Ac4Se3STe2 (Cm), +1% uniaxial strain along [010] by DFT (r2SCAN) => cell volume per atom 35.6 Å3/atom
ordered MgSe₀.₅Te₀.₅ (R3m, #160), (0001) in-plane biaxial strain of -3.6%, no out-of-plane cell relaxation by HSE12 => calculated direct gap E_g,dir 2.927 eV, strain energy E_s 25.98 meV per atom, avg. in-plane stress (+ = tension) -4.153 GPa
HfMo₃C₄ (Cmmm, #65) by r²SCAN+D3(BJ) => calculated VBM–CBM gap 0.00 eV
TaAu (P4/nmm, #129), -2.4% uniaxial deformation along [100] by DFT (r2SCAN) (remark: without LO-TO splitting) => highest optical phonon frequency at Γ 184 cm-1
In7N3As3Sb (Imm2), -2.4% uniaxial strain along [001] by WC => calculated VBM–CBM gap 0.00 eV
Ta₂Nb₂CN (P3m1, #156), (112̄0) plane strained biaxially by -1% by DFT (r2SCAN) => strain component in the direction normal to (112̄0) 0.736 %
CsBrF₆ (R3̄m, #166) by DFT (PBEsol) (remark: without LO-TO splitting) => highest optical phonon frequency at Γ 554 cm-1 [observed: CsBrF6 (R-3): highest zone-centre phonon 562 cm⁻¹ (powder, Raman)]
VSe₂ (R3m, #160) by DFT (LDA) => total magnetic moment per atom 0.09 μB per atom
RbAlBr₆ (P1, #1) by hybrid DFT (HSE06) => calculated direct gap E_g,dir 3.633 eV, Hill shear modulus 1.27 GPa, Young's modulus (Voigt–Reuss–Hill average) 3.39 GPa, polycrystalline Poisson's ratio ν (Hill average) 0.338, longitudinal sound velocity v_l (polycrystalline) 1.348 km/s, speed of sound (shear waves, polycrystal) 0.667 km/s
ordered Sc₀.₅In₀.₂₅Al₀.₂₅N (C2/m, #12), -0.8% uniaxial deformation along [100] by DFT (r2SCAN) => lattice constant a 10.22 angstrom, unit-cell edge length b 3.163 angstrom, lattice constant c 5.504 angstrom, volumetric mass density 5.458 g/cm³, mean distance to the closest neighbouring atom 2.164 angstrom, minimum first-shell distance around Sc 2.172 angstrom
Al₅N₄Sb (I4̄m2, #119) by hybrid DFT (HSE06) => formation energy -0.96 eV/atom
Li3ScAs2 (P-3m1) by DFT (r2SCAN) => formation energy -1.07 eV/atom
CaThI₄Br₂ (C2, #5) by PET-MAD-S 1.6+D3(BJ) (machine-learned potential) => formation energy -1.98 eV/atom
LaHTe₂ (P2₁/m, #11) by DFT (r2SCAN) (remark: without LO-TO splitting) => highest optical phonon frequency at Γ 2099 cm-1
GeO2 (Ama2) by DFT (PBEsol) (remark: without LO-TO splitting) => highest optical phonon frequency at Γ 916 cm-1 [observed: GeO2 (rutile, P42/mnm): highest zone-centre phonon 870 cm⁻¹ (B2g Raman)]
Ag₂Te₂S (C2/m, #12) by DFT (LDA) => cell volume per atom 25.4 Å3/atom
Zn₇Se₆Te (R3m, #160) by DFT (LDA) (remark: doubtful: the gap is so narrow that the bands may be inverted) => electron effective mass m* 0.07 m0
ordered Cd₀.₂Hg₀.₄Zn₀.₄S (R3m, #160) by PET-OMAD-S (machine-learned potential) => lowest ω_opt(Γ) (< 0 if imaginary) 20.39 cm-1
WNb₅ (Cmmm, #65) by PET-OMat-S (machine-learned potential) => lowest ω_opt(Γ) (< 0 if imaginary) 133.5 cm-1
SrRhGe₃ (I4mm, #107) by PET-OMat-S (machine-learned potential) => cell volume per atom 20.6 Å3/atom
SrTiSi2O7 (Cmcm), +1.5% uniaxial strain along [001] by r²SCAN+D3(BJ)-ATM => cell volume per atom 12.4 Å3/atom
ordered Mg₀.₅Cd₀.₂₅Zn₀.₂₅Se (Pmm2, #25) by PET-MAD-S 1.6 (machine-learned potential) => B_0 51 GPa
Sr₂Al₂Si₂P₃N₃ (P1, #1) by vdW-DF3-opt1 => electron effective mass m* 0.47 m0
Cs₅HBr₄ (I4/m, #87) by DFT (PBEsol) => cell volume per atom 44.0 Å3/atom